Calculated properties

Compound; Space group; System; Functional; Remark; Result; measured
hexagonal scandium(III) nitride; #187; -; DFT-PBE; -; volume per atom 11.8 Å^3/atom; ScN (Fm-3m): volume = 11.46 Å³/atom (diffraction)
trigonal Bi3InGa2N6; #156; -; DFT (r2SCAN); -; electronic DOS in a window of about ±0.4 eV centered on the Fermi energy 0.240 states/eV per atom; -
orthorhombic Zr2W3Ti3Si8; #25; uniaxial strain ∥ [001]: +1%; DFT-PBE; -; maximum distance from Si to its first-shell neighbors 3.127 Å; -
InAlO3; -; 2D form, at the lattice parameters of GaAlO3; DFT-PBE; doubtful; electron affinity (EA) 7.69 eV; -
tetragonal Zr4CSb4; #139; -; DFT-PBEsol; -; electronic DOS in a window of about ±0.2 eV centered on the Fermi energy 0.808 states/eV per atom; -
monoclinic ordered Si2.5Ge0.5N4; #6; -; DFT-PBEsol; -; "a-axis lattice constant 7.677 Å; unit-cell parameter b 2.938 Å; unit-cell parameter c 7.701 Å; crystal density 3.581 g/cc; average distance from each atom to its closest neighbor 1.742 Å; lattice parameter β (conventional cell) 119.8 deg"; -
orthorhombic WMoNi5Ir; #38; -; DFT (r2SCAN); -; formation enthalpy -0.08 eV/atom; -
trigonal Sn2CGe; #156; -; DFT (LDA); -; volume per atom 20.8 Å^3/atom; -
orthorhombic AuIn2Sn2; #41; +3% isotropic strain within the (001) plane; DFT (r2SCAN); doubtful; electronic DOS in a window of about ±0.2 eV centered on the Fermi energy 0.445 states/eV per atom; -
orthorhombic MoAg; #65; -; optB88-vdW; -; "electronic DOS in a window of about ±0.2 eV centered on the Fermi energy 0.700 states/eV per atom; ⟨v_F⟩ 5.472 10⁵ m/s"; -
tetragonal InBN2; #115; -; WC; -; m_h* (harmonic average over directions) 0.292 m0; -
hexagonal cesium cadmium tribromide; -; uniaxial strain ∥ [11-20]: +1%; DFT-PBE; -; volume per atom 37.5 Å^3/atom; unstrained CsCdBr3 (P63mc): volume = 34.87 Å³/atom (293 K, diffraction)